DFT results

- Bi2CuInO2S2 in P-4m2, tetragonal, on the lattice of LiCuBi2O2S2: r2SCAN+D3(BJ) calculated energy band gap 0.00 eV
- SSc5Ta4 in I4/mmm, tetragonal: r²SCAN calculated energy band gap 0.00 eV
- LiNbO3-type O3TiZn in R3c, rhombohedral, +0.75% shear strain between [0001] and [1-100]: PBEsol+DMFT calculated energy band gap 3.98 eV [experiment: unstrained O3TiZn (R-3): band gap 3.06 eV]
- Se in C2/m, monoclinic: HSE12 calculated energy band gap 0.00 eV [experiment: Se (hexagonal tellurium structure): band gap 1.8 eV (298 K)]
- Al5Co2Ta in I4/mmm, tetragonal, at 6 GPa: SCAN calculated energy band gap 0.00 eV
- BaCu2O2 in I4_1/amd, tetragonal, +1% uniaxial strain along [001]: HSE calculated energy band gap 2.79 eV
- monoclinic Ag2CO3, +1% uniaxial strain along [001]: MGGAC calculated energy band gap 1.00 eV [experiment: unstrained Ag2CO3 (monoclinic, P21/m): band gap 2.5 eV]
- Cu2CdO4 in I41/a, +3% biaxial strain in the (001) plane, other dimensions held: SCAN0 calculated energy band gap 2.66 eV
- Ca5Ir3S12 in P-62m, hexagonal, -0.8% uniaxial strain along [1-100]: optB88-vdW calculated energy band gap 0.00 eV
- O2RbY in R-3m, rhombohedral, +3.38% shear strain between [11-20] and [1-100]: GLLB-SC calculated energy band gap 7.23 eV
- TaTe2 in Fmm2, orthorhombic: HSE12 calculated energy band gap 0.00 eV [experiment: TaTe2 (C2/m): band gap 0 eV (metallic, no gap)]
- CGa2Sc4 in I4/mmm, tetragonal: HSE calculated energy band gap 0.00 eV
- NiAs-type BeTe in P6_3/mmc, hexagonal, at 10 GPa: r²SCAN calculated energy band gap 0.00 eV [experiment: BeTe (F-43m) at ambient pressure: band gap 2.8 eV (indirect)]
- Au4Bi3Ga3 in P3m1, trigonal: HSE calculated energy band gap 0.00 eV
- GeMo3Nb3Pb in R3, rhombohedral, +3% uniaxial strain along [0001]: HSEsol+SOC calculated energy band gap 0.00 eV
- Hg2MgTe6Zn3 in P3m1, trigonal, -3.6% biaxial strain in the (10-10) plane: r²SCAN calculated energy band gap 0.71 eV
- MoSn3Se8 in P3m1, on the lattice of MoSn3S8: HSE calculated energy band gap 0.00 eV
- PtRu2W in Amm2, orthorhombic: HSE calculated energy band gap 0.00 eV
- NbTe4 in P4/mcc, tetragonal, +0.75% biaxial strain in the (100) plane: PBEsol+DMFT calculated energy band gap 0.00 eV [experiment: unstrained NbTe4 (P4/mcc): band gap 0 eV (metallic, no gap)]
- Cd2O6Sn3Zn in P4mm, tetragonal, at 2 GPa: LDA calculated energy band gap 0.19 eV
- Sr2CdPBi in P21/m: HSE calculated energy band gap 0.54 eV
- AsO6SbU, two-dimensional crystal, +2% biaxial strain in its plane: r2SCAN+D3(BJ)+SOC calculated energy band gap 2.01 eV
- Br6K2Ta in Fm-3m, cubic, +1.2% uniaxial strain along [110]: r²SCAN calculated energy band gap 0.00 eV
- RhZn13 in C2/m: HSEsol calculated energy band gap 0.00 eV
- GaIn2Zr3 in P4/mmm, tetragonal: TPSS calculated energy band gap 0.00 eV
- Al2As5In4N in P3m1, trigonal, -3% biaxial strain in the (0001) plane, other dimensions held: HSE calculated energy band gap 0.00 eV
- Ba5Sb2OTe in P4/mmm: r2SCAN0 calculated energy band gap 1.90 eV
- zircon-type O4VY, -1% biaxial strain in the (100) plane: HSE calculated energy band gap 4.60 eV [experiment: unstrained O4VY (I41/amd): band gap 3.5 eV (host of activated phosphor)]
- C3Te8 in P-1, triclinic, at 1 GPa: HISS+SOC calculated energy band gap 0.83 eV
- CIn4Cl6O in R3m, at 1 GPa: rMS-RPBEl calculated energy band gap 2.12 eV
- BaIn4Sb2 in C2/m, monoclinic, +1.5% shear strain between [001] and [010]: r²SCAN calculated energy band gap 0.00 eV
- Ta5W3 in P4/mmm, -1.6% uniaxial strain along [001]: TASK calculated energy band gap 0.00 eV